PBE0-D3(BJ)//ωB97X-D3(BJ) gives the reaction SiH3(NSi2H6)(g) + e⁻ → SiH3(g) + NSi2H6⁻(g) (remark: not checked against measurements) a thermochemical threshold energy at 0 K of 1.59 eV.
HSE06-D3(BJ)//r2SCAN+rVV10 predicts that the etch step (*Si)GeF3 + HCl(g) → *SiH + GeClF3(g) (HCl breaking the last Ge-Si back bond) on Si(111), with one H on each top Si atom (1.15 nm² cell) (remark: r2SCAN+rVV10 missed its lab check on barriers; a lower path may exist) has an activation barrier (from the adsorbed state) of 2.14 eV, a transition-state energy (relative to the separated reactants) of 1.86 eV and a reverse barrier (from the adsorbed products) of 1.81 eV.
transition-state theory on HSE06-D3(BJ)//r2SCAN+rVV10 gives the reaction O-H* + MoO2Cl2 → O-MoO2Cl* + HCl at a full inhibitor layer of acetic acid (bound by AcOH + OH* → C2H3O2* + H2O; 5.7 per nm²), less one molecule per cell, on wurtzite-structure (B4) CoO(0001) with 5.7 bridging OH per nm², standing in for the native oxide of cobalt (lateral cell area 1.40 nm², under 10 Pa of gas) (remark: not checked against measurements; a higher saddle may lie on the way; with estimated vibrations) a Arrhenius activation energy of the reaction from the adsorbed state (400 °C) of 0.83 eV, a log10 of the rate constant of the reaction from the adsorbed state in s⁻¹ (400 °C) of 7.0, a log10 of the reverse rate constant in s⁻¹ (400 °C) of 9.5 and a log10 of the reaction probability per collision (400 °C) of 0.0.
DFT (r2SCAN) predicts that Cl at an interstitial site in amorphous In-Ga-Zn oxide (In:Ga:Zn = 1:1:2 at. ratio) (charge -1, as a chloride ion, with Cl bonded to Zn at 2.31 Å, Zn at 2.62 Å) (remark: a learned potential made the glass) has a highest harmonic wavenumber of the defect's atoms, with the host held of 264 cm-1 and a Bader charge of that Cl of -0.69 e.
DFT (r2SCAN) predicts that interstitial F at the metastable form of the coincidence interface of Al-terminated θ-CuAl2(001) with N-terminated WC-type TaN(0001) (lowest-energy interstitial site, 1 solute per 1.08 nm², 3:15 surface-cell coincidence, twist 15°, TaN strain 0.1% and -3.7%) (remark: not checked against measurements; an idealized interface, with no sites tried inside the TaN; the clean interface may be only metastable; a lower structure may exist) has a segregation energy from an interstitial site in bulk CuAl2 (negative if bound) of -0.91 eV.
LAK ΔSCF on r2SCAN geometries gives an O atom (neighbours Ga at 1.80 Å (which has 4 O), In at 2.15 Å (5 O), In at 2.19 Å (5 O); 2.53 Å from the defect) at an O vacancy holding one H (charge +1; as H on metal; the missing O was bonded to 1 In, 2 Ga and 1 Zn; nearest metals Ga at 1.8 Å, Zn at 2.0 Å, Ga at 2.3 Å, In at 2.6 Å and In at 3.3 Å) in amorphous indium gallium zinc oxide with an atomic ratio of In:Ga:Zn = 2:1:3 (remark: not checked against measurements; a learned potential made the glass; without the cell's charged background, about 0.2 eV higher per unit of positive charge) a core-level O 1s binding-energy shift (relative to its element's mean in the defect-free film) of -0.21 eV.
r2SCAN-D4//ωB97X-D3(BJ) predicts that the gas-phase dissociative electron attachment e⁻ + SiCl2(AsH3) → SiCl2⁻ + AsH3 (remark: not checked against measurements) has a thermochemical threshold energy at 0 K of -1.09 eV.
scalar-relativistic CCSD(T) predicts that an isolated system of one neutral hafnium atom and one neutral platinum atom (spin treatment: unrestricted, state: lowest found) (remark: unlike r2SCAN's) has a net number of unpaired spins (1.4 Å apart) of 0.00.
r2SCAN+rVV10 gives an O atom (bonded to H and C) of intact adsorbed acetic acid on bare CoSi2(111), ending in a Si-Co-Si trilayer (coverage 0.91 per nm²) (remark: at best metastable, as a reacted form is lower) a bond length O-H of 1.03 Å, a bond length O-C of 1.28 Å and a height above the adsorbate-free surface's top heavy atom of 2.6 Å.
DFT (r2SCAN) gives hexagonal GaMgY in P-62m, No. 189 a lattice constant a of 7.274 Å and a lattice constant c of 4.417 Å. When GaMgY (P-62m) is measured, a = 7.269, c = 4.42 Å (293 K, diffraction).
r2SCAN-D4//ωB97X-D3(BJ) predicts that the splitting of ZnBr(g) into atomic zinc and atomic bromine (remark: not checked against measurements) has a bond dissociation energy at 0 K of 1.88 eV.
optB88-vdW//r2SCAN+rVV10 predicts that the reaction O-[C6H11]* + MoCl5 → O-MoCl4* + [C6H11]Cl at a full inhibitor layer of 3-hexyne (bound by hexyne + H* → C6H11*; 2.5 per nm²) on a-HfO2 with a surface OH coverage of 6.7 per nm² (1.19 nm² periodic slab model) (remark: not checked against measurements; an unconfirmed saddle; one patch of a glass that a learned potential made) has a transition-state energy (relative to the separated reactants) of 0.31 eV.
DFT (r2SCAN) gives an O dangling bond (backed by one Si) with added OH near the interface of SiO2 on Si(001) (4.0 Å into the a-SiO2 from interface 1) (remark: one site in one model; the site was built around H, so may be tight; a lower structure may be missing; not checked against measurements) a passivation reaction energy (negative if exothermic) exchanging atoms with O2 molecules and H2 molecules (Fermi level at mid-gap of Si) of -0.25 eV and a passivation reaction energy (negative if exothermic) from H2O, releasing 1/2 H2 (Fermi level at mid-gap of Si) of 2.23 eV.
HSE06 on r2SCAN geometries gives a Zn atom (neighbours O at 1.97, 2.11, 2.21 and 2.41 Å; H at 1.62 Å; nearest metal Zn at 2.70 Å; 1.62 Å from the defect) at interstitial H (charge -1; as H on metal; nearest metals Zn at 1.6 Å, In at 2.1 Å, Zn at 2.6 Å, Zn at 3.2 Å and Zn at 3.2 Å) in amorphous In-Zn oxide (In:Zn = 1:5) (remark: such values missed their lab check; a learned potential made the glass; usually not the lowest form at this charge) a quadrupole coupling C_Q of ⁶⁷Zn of -31.4 MHz and a field-gradient asymmetry η of 0.10.
r2SCAN with HSE06 band edges gives the C_N defect in α-silicon nitride in P31c, No. 159 (Wyckoff 2a site with 3 Si neighbours, mean distance 1.73 Å, chemical potentials set to the elemental phases) (remark: not checked against measurements) a formation energy with Fermi level in mid gap of 3.07 eV and a most stable charge with Fermi level in mid gap of -1 e.
DFT (r2SCAN) gives wurtzite Zn0.67Mg0.33O doped with Al (8.33% of cation sites), charge-compensated by cation vacancies (4.17% of cation sites) (no applied stress, one SQS realization with cell contents Zn26Mg16Al4O48) (remark: not checked against measurements) a lattice constant a of 3.236 Å and a lattice constant c of 5.103 Å.